{"compound": "monoclinic bismuth gallium sulfide (Bi2Ga4S9)", "space_group": "P21/m", "method": "HSE06+D3", "theoretical smallest direct band-gap energy E_g,dir [eV]": 2.23, "theoretical band gap with SOC [eV]": 2.00, "theoretical density [g/cm3]": 5.46, "energy relative to the most stable decomposition products [meV atom⁻¹]": 56}
{"compound": "Fe-langasite Fe3O14SbSi2Sr3", "method": "HSE06", "theoretical smallest direct band-gap energy E_g,dir [eV]": 4.39, "theoretical density [g/cm3]": 4.45, "energy relative to the most stable decomposition products [meV atom⁻¹]": -13}
{"compound": "orthorhombic silver magnesium indium selenide (AgMg2InSe4)", "space_group": "Pmn21", "method": "HSE06", "theoretical smallest direct band-gap energy E_g,dir [eV]": 2.23}
{"compound": "orthorhombic Cu2GeHgS3Se", "space_group": "Pmn21", "method": "HSE06", "theoretical smallest direct band-gap energy E_g,dir [eV]": 0.97, "theoretical band gap with SOC [eV]": 0.97}
{"compound": "chalcopyrite GeSb2Zn", "method": "HSE06+D3", "theoretical smallest direct band-gap energy E_g,dir [eV]": 0.79, "theoretical band gap with SOC [eV]": 0.50, "theoretical density [g/cm3]": 5.81, "energy relative to the most stable decomposition products [meV atom⁻¹]": 35}
{"compound": "tetragonal Ag2KS4Sb", "space_group": "I-42m", "method": "HSE06+D3", "theoretical smallest direct band-gap energy E_g,dir [eV]": 2.15, "theoretical band gap with SOC [eV]": 1.34, "theoretical density [g/cm3]": 4.38, "energy relative to the most stable decomposition products [meV atom⁻¹]": 0}
{"compound": "orthorhombic potassium lead telluride (K2PbTe2)", "space_group": "Cmc21", "method": "HSE06", "theoretical smallest direct band-gap energy E_g,dir [eV]": 1.70}
{"compound": "trigonal lead terbium iodide (PbTb2I2)", "space_group": "P-3m1", "method": "HSE06", "remark": "4f levels left out", "theoretical smallest direct band-gap energy E_g,dir [eV]": 0.80}
{"compound": "monoclinic Au2CdGeSe3Te", "space_group": "Cm", "method": "HSE06", "theoretical smallest direct band-gap energy E_g,dir [eV]": 0.44}
{"compound": "α-GaPO4", "space_group": "P3121", "method": "HSE06", "theoretical smallest direct band-gap energy E_g,dir [eV]": 6.80, "theoretical band gap with SOC [eV]": 6.70, "experiment": "band gap = 7.1 eV"}
{"compound": "CuAlP2Se6", "space_group": "P312", "method": "HSE06", "theoretical smallest direct band-gap energy E_g,dir [eV]": 1.89}
{"compound": "tetragonal Al2CTe", "space_group": "I-42d", "method": "HSE06", "theoretical smallest direct band-gap energy E_g,dir [eV]": 1.40, "theoretical band gap with SOC [eV]": 1.26}
{"compound": "PtCrSbO6", "space_group": "P42nm", "method": "HSE06", "theoretical smallest direct band-gap energy E_g,dir [eV]": 3.00, "theoretical density [g/cm3]": 8.01, "energy relative to the most stable decomposition products [meV atom⁻¹]": -17}
{"compound": "cubic bismuth aluminum oxide (Bi3Al5O12)", "space_group": "Ia-3d", "method": "PBE0", "theoretical smallest direct band-gap energy E_g,dir [eV]": 5.34, "theoretical density [g/cm3]": 6.89, "energy relative to the most stable decomposition products [meV atom⁻¹]": 70}
{"compound": "monoclinic calcium cerium nitride (Ca4CeN4)", "space_group": "C2/m", "method": "r²SCAN", "theoretical smallest direct band-gap energy E_g,dir [eV]": 0.81, "theoretical band gap with SOC [eV]": 0.62}
{"compound": "rhombohedral GaSSi", "space_group": "R-3m", "method": "HSE06", "theoretical smallest direct band-gap energy E_g,dir [eV]": 1.85, "theoretical band gap with SOC [eV]": 1.83, "theoretical density [g/cm3]": 3.11, "energy relative to the most stable decomposition products [meV atom⁻¹]": 24}
{"compound": "rocksalt CaTe", "method": "r2SCAN+rVV10", "theoretical smallest direct band-gap energy E_g,dir [eV]": 3.01}
{"compound": "tetragonal silver zinc tin sulfide (Ag2ZnSnS4)", "space_group": "I-42m", "method": "HSE06", "theoretical smallest direct band-gap energy E_g,dir [eV]": 1.40, "theoretical band gap with SOC [eV]": 1.39, "theoretical density [g/cm3]": 4.72, "energy relative to the most stable decomposition products [meV atom⁻¹]": 19, "experiment": "Ag2ZnSnS4 (pirquitasite, I-4): density = 4.822 g/cm³ (calculated from X-ray cell, X-ray diffraction)"}
{"compound": "orthorhombic potassium aluminum antimonide (KAlSb4)", "space_group": "Pnma", "method": "HSE06", "theoretical smallest direct band-gap energy E_g,dir [eV]": 0.71}
{"compound": "BiAuO2", "space_group": "C2/c", "method": "HSE06", "theoretical smallest direct band-gap energy E_g,dir [eV]": 1.71}
{"compound": "In2SnBr6", "space_group": "R3", "method": "HSE06+D3", "theoretical smallest direct band-gap energy E_g,dir [eV]": 3.33, "theoretical band gap with SOC [eV]": 2.93, "theoretical density [g/cm3]": 4.77, "energy relative to the most stable decomposition products [meV atom⁻¹]": 29}
{"compound": "corundum-type In2O3", "space_group": "R-3c", "method": "r2SCANh", "theoretical smallest direct band-gap energy E_g,dir [eV]": 2.68, "theoretical band gap with SOC [eV]": 2.68, "theoretical density [g/cm3]": 7.31, "energy relative to the most stable decomposition products [meV atom⁻¹]": 21, "experiment": "optical gap = 3.7 eV (corundum (α)), density = 7.3115 g/cm³ (α, corundum); In2O3 (cubic, Ia-3): band gap = 2.8 eV (direct)"}
{"compound": "trigonal GaGeS", "space_group": "P-3m1", "method": "HSE06", "theoretical smallest direct band-gap energy E_g,dir [eV]": 0.71, "theoretical band gap with SOC [eV]": 0.60}
{"compound": "Li7NbP4", "space_group": "P-43m", "method": "HSE06", "theoretical smallest direct band-gap energy E_g,dir [eV]": 2.14, "theoretical band gap with SOC [eV]": 1.98, "theoretical density [g/cm3]": 2.18, "energy relative to the most stable decomposition products [meV atom⁻¹]": 27}
{"compound": "trigonal CaHfO6Te", "space_group": "P312", "method": "HSE06", "theoretical smallest direct band-gap energy E_g,dir [eV]": 4.89}
{"compound": "orthorhombic GeMnO4Zn", "space_group": "Pnma", "method": "r2SCANh", "theoretical smallest direct band-gap energy E_g,dir [eV]": 2.39, "theoretical density [g/cm3]": 5.25, "energy relative to the most stable decomposition products [meV atom⁻¹]": 26}
{"compound": "rhombohedral strontium gallium oxide (Sr3Ga2O6)", "space_group": "R-3m", "method": "HSE06", "theoretical smallest direct band-gap energy E_g,dir [eV]": 4.47, "theoretical band gap with SOC [eV]": 4.43, "theoretical density [g/cm3]": 4.63, "energy relative to the most stable decomposition products [meV atom⁻¹]": 55}
{"compound": "cubic strontium lead oxide (Sr6PbO8)", "space_group": "Fm-3m", "method": "HSE06", "theoretical smallest direct band-gap energy E_g,dir [eV]": 3.07}
{"compound": "rhombohedral H2HoI", "space_group": "R-3m", "method": "HSE06", "remark": "4f levels left out", "theoretical smallest direct band-gap energy E_g,dir [eV]": 2.71, "theoretical band gap with SOC [eV]": 2.25}
{"compound": "CdRh2O4", "space_group": "Fd-3m", "method": "HSE06", "theoretical smallest direct band-gap energy E_g,dir [eV]": 2.75, "theoretical band gap with SOC [eV]": 2.76}
{"compound": "PtGeS", "space_group": "Pca21", "method": "HSE06", "theoretical smallest direct band-gap energy E_g,dir [eV]": 2.00, "theoretical density [g/cm3]": 9.83, "energy relative to the most stable decomposition products [meV atom⁻¹]": -172}
{"compound": "tetragonal thallium mercury tin telluride (Tl2HgSnTe4)", "space_group": "I-42m", "method": "r2SCANh", "theoretical smallest direct band-gap energy E_g,dir [eV]": 1.25, "theoretical band gap with SOC [eV]": 0.80, "theoretical density [g/cm3]": 7.59, "energy relative to the most stable decomposition products [meV atom⁻¹]": -17}